{"compound": "InGa3Al8As12", "space_group": "#8", "method": "DD-r2SCANH", "calculated electronic band gap [eV]": 2.21}
{"compound": "Ca2PtAs2", "space_group": "C2/m", "system": "(001) surface, 9.6 Å film", "method": "DFT-HSE06", "calculated electronic band gap [eV]": 0.00}
{"compound": "RaMgPH", "space_group": "#156", "method": "SCAN0", "calculated electronic band gap [eV]": 3.64}
{"compound": "Cd2ZnTe3", "space_group": "C2", "system": "(100) surface, 13.5 Å film", "method": "DFT-HSE06", "calculated electronic band gap [eV]": 2.11}
{"compound": "LaPd5Ag2", "space_group": "I4/mmm", "system": "(100) surface, 6.2 Å film", "method": "DFT-HSE06", "calculated electronic band gap [eV]": 0.00}
{"compound": "CdHg3S3Se", "space_group": "#1", "method": "DFT-PBEsol", "calculated electronic band gap [eV]": 0.00}
{"compound": "Ca2Cu2PAs", "space_group": "#187", "system": "(11-20) facet, film thickness 4.1 Å", "method": "N12-SX", "calculated electronic band gap [eV]": 1.63}
{"compound": "Cd2Zn4S2Te3Se", "space_group": "#8", "method": "DFT-HSE06", "calculated electronic band gap [eV]": 1.60}
{"compound": "CsKNa2SeTe", "space_group": "#99", "method": "DD-r2SCANH", "calculated electronic band gap [eV]": 3.80}
{"compound": "Sn5CdTe6", "space_group": "#12", "method": "BEEF-vdW", "calculated electronic band gap [eV]": 0.00}
{"compound": "ordered InAs0.2Sb0.8", "space_group": "#8", "system": "(010) facet, film thickness 6.8 Å", "method": "r2SCAN+D3(BJ)-ATM", "calculated electronic band gap [eV]": 0.51}
{"compound": "LaLuO3", "space_group": "#148", "system": "(10-11) facet, film thickness 9.6 Å", "experiment": "LaLuO3 (Pnma): optical gap = 5.6 eV (at an unstated temperature, on a single crystal)", "method": "DFT-HSE06", "calculated electronic band gap [eV]": 3.81}
{"compound": "Ti2CuAl4", "space_group": "#160", "method": "DFT-HSE06", "calculated electronic band gap [eV]": 0.00}
{"compound": "Ta3Ru2Al", "space_group": "#123", "system": "(110) facet, film thickness 6.3 Å", "method": "DFT-HSE06", "calculated electronic band gap [eV]": 0.00}
{"compound": "AgCu2", "space_group": "#164", "system": "(11-20) facet, film thickness 4.0 Å", "method": "DFT (LDA)", "calculated electronic band gap [eV]": 0.00}
{"compound": "Mg3Zn2In", "system": "thin (110)-oriented layer, with a thickness of about 9 Å, orientation given in the ordered crystal's own axes", "method": "SG4", "calculated electronic band gap [eV]": 0.00}
{"compound": "KClF6", "space_group": "#148", "method": "DFT-HSE06", "calculated electronic band gap [eV]": 4.61}
{"compound": "TaNb2W8", "space_group": "C2/m", "method": "HSEsol", "calculated electronic band gap [eV]": 0.00}
{"compound": "Cs2CaCl2IBr", "space_group": "#63", "method": "DFT-HSE06", "calculated electronic band gap [eV]": 5.29}
{"compound": "Ti2TaMo6", "space_group": "#12", "system": "(010) facet, film thickness 6.6 Å", "method": "DFT-PBEsol", "calculated electronic band gap [eV]": 0.00}
{"compound": "Pu", "space_group": "Fddd", "system": "(110) surface, 10.3 Å film", "experiment": "bulk Pu (γ, orthorhombic, Fddd): band gap = 0 eV (metallic, no gap)", "method": "DFT-r2SCAN", "calculated electronic band gap [eV]": 0.00}
{"compound": "SnZnS2", "space_group": "#8", "method": "r2SCAN+D3(BJ)", "calculated electronic band gap [eV]": 1.71}
{"compound": "AuSnAs", "space_group": "P3m1", "method": "DFT-HSE06", "calculated electronic band gap [eV]": 0.00}
{"compound": "CsRbIn2O2", "space_group": "#8", "system": "(010) facet, film thickness 7.1 Å", "method": "DFT-PBEsol", "remark": "doubtful: the cells may differ in a second way, such as a distortion that only some of them made, so their differences needn't come from the stated change", "calculated electronic band gap [eV]": 1.13}
{"compound": "Ta2MoSi2", "space_group": "#127", "method": "HSE03", "calculated electronic band gap [eV]": 0.00}
{"compound": "Sc5Ag4Zn", "space_group": "#123", "system": "(110) facet, film thickness 7.2 Å", "method": "HISS", "calculated electronic band gap [eV]": 0.00}
{"compound": "PbCuF4", "space_group": "C2/m", "system": "(010) surface, 11.5 Å film", "method": "DFT-PBEsol", "remark": "doubtful: the cells may differ in a second way, such as a distortion that only some of them made, so their differences needn't come from the stated change", "calculated electronic band gap [eV]": 0.36}
{"compound": "ordered IrI0.5Br2.5", "space_group": "#1", "method": "DFT-HSE06", "calculated electronic band gap [eV]": 2.57}
{"compound": "La2Ru2Ga2C", "space_group": "#12", "system": "(100) facet, film thickness 12.9 Å", "method": "DFT-HSE06", "calculated electronic band gap [eV]": 0.00}
{"compound": "Pt5CdSi", "space_group": "P4/mmm", "method": "HSEsol", "calculated electronic band gap [eV]": 0.00}
{"compound": "PtTe2", "space_group": "#186", "experiment": "PtTe2 (layered 1T, P-3m1): band gap = 0.5 eV (monolayer, scanning tunneling spectroscopy)", "method": "HSE06+D3(BJ)", "calculated electronic band gap [eV]": 0.00}
{"compound": "Cu3Si2", "space_group": "#166", "method": "DFT-PBEsol", "calculated electronic band gap [eV]": 0.00}